Simulation summary

Tl2TeI6 (P21/c)
functional: HSE06 hybrid DFT
V/N: 42.1 A^3/atom
experiment: volume = 40.12 Å³/atom (diffraction)

B2 TmZn
functional: vdW-DF-cx
V/N: 20.8 A^3/atom
experiment: volume = 21.70 Å³/atom (diffraction)

Gd3Ga5O12 (Ia-3d)
functional: r2SCAN meta-GGA
V/N: 11.9 A^3/atom
experiment: volume = 11.87 Å³/atom (diffraction)

BiCdO<sub>2</sub>Cl (P2<sub>1</sub>/m)
functional: BEEF-vdW
V/N: 21.1 A^3/atom
experiment: volume = 18.65 Å³/atom (293 K, diffraction)

Li2ZrF6 (P-31m)
functional: optB86b-vdW
V/N: 11.2 A^3/atom
experiment: volume = 11.09 Å³/atom (diffraction)

LaAu (Pnma)
functional: revPBE+D3
V/N: 26.4 A^3/atom

B3 beryllium sulfide
functional: PBE0
V/N: 14.3 A^3/atom

AlB2-type niobium diboride
functional: BEEF-vdW
V/N: 9.3 A^3/atom

cerium tritelluride (Cmcm)
functional: vdW-DF3-opt2
V/N: 30.7 A^3/atom
experiment: CeTe3 (Ama2): volume = 31.13 Å³/atom (diffraction)

stannite copper zinc germanium selenide
functional: MS2
V/N: 21.5 A^3/atom
experiment: volume = 21.73 Å³/atom (diffraction)

PrNi (Cmcm)
functional: r²SCAN+D4
V/N: 22.0 A^3/atom
experiment: volume = 22.06 Å³/atom (diffraction)

sillenite Bi<sub>12</sub>GeO<sub>20</sub>
functional: revPBE
V/N: 17.4 A^3/atom
experiment: volume = 15.82 Å³/atom (diffraction)

RbY(TeO3)2 (Pnma)
functional: RPBE
V/N: 21.3 A^3/atom
experiment: volume = 17.90 Å³/atom (298 K, diffraction)

praseodymium scandate (Pnma)
functional: HSE06 hybrid DFT
V/N: 13.1 A^3/atom
experiment: volume = 13.01 Å³/atom (298 K, diffraction)

YCu (Pm-3m)
functional: DFT (PBE)
V/N: 21.1 A^3/atom

L12 PdAu3 (Pm-3m)
functional: DFT (PBE)
V/N: 17.2 A^3/atom

monoclinic gallium(III) sulfide
functional: HSE06 hybrid DFT
V/N: 22.3 A^3/atom
experiment: volume = 21.34 Å³/atom (294 K, diffraction)

cadmium chromium selenide spinel
functional: DFT (PBE)
V/N: 22.9 A^3/atom
experiment: volume = 22.07 Å³/atom (diffraction)

CdCl2-type cobalt chloride
functional: RPBE
remark: it relaxed far from the starting structure
V/N: 27.3 A^3/atom
experiment: volume = 21.09 Å³/atom (diffraction)

hauerite (manganese disulfide) (Pa-3)
functional: SCAN
V/N: 18.4 A^3/atom
experiment: volume = 18.76 Å³/atom (diffraction)

LaIr<sub>3</sub> (R-3m)
functional: r2SCAN meta-GGA
V/N: 18.5 A^3/atom

tetragonal europium orthovanadate (I4<sub>1</sub>/amd)
functional: optB88-vdW
V/N: 14.2 A^3/atom

C14 TiMn<sub>2</sub>
functional: vdW-DF-cx
V/N: 12.2 A^3/atom
experiment: volume = 13.27 Å³/atom (diffraction)

orthopyroxene manganese metagermanate
functional: HSEsol
V/N: 12.0 A^3/atom
experiment: volume = 12.07 Å³/atom (diffraction)

RuGa2 (Fddd)
functional: HSE06+D3
V/N: 13.4 A^3/atom

rock-salt ThN (Fm-3m)
functional: revPBE
V/N: 17.5 A^3/atom
experiment: volume = 17.07 Å³/atom (diffraction)

tetragonal diplatinum silicide
functional: optB88-vdW
V/N: 15.9 A^3/atom
experiment: volume = 15.49 Å³/atom (diffraction)

tetragonal potassium superoxide
functional: DFT (PBEsol)
V/N: 16.3 A^3/atom
experiment: volume = 18.16 Å³/atom (diffraction)

manganese orthosilicate (Pnma)
functional: PBEsol, at 300 K with vibrations, on the crystal relaxed again in that
V/N: 11.4 A^3/atom
experiment: volume = 11.62 Å³/atom (diffraction)

uranium tetraboride (P4/mbm)
functional: vdW-DF3-opt2
V/N: 9.7 A^3/atom
experiment: volume = 9.97 Å³/atom (diffraction)

α-divanadium carbide
functional: PBE0
V/N: 10.5 A^3/atom
experiment: volume = 10.99 Å³/atom (diffraction)

NbAu<sub>2</sub> (P6/mmm)
functional: B3LYP
V/N: 18.0 A^3/atom
experiment: volume = 16.89 Å³/atom (diffraction)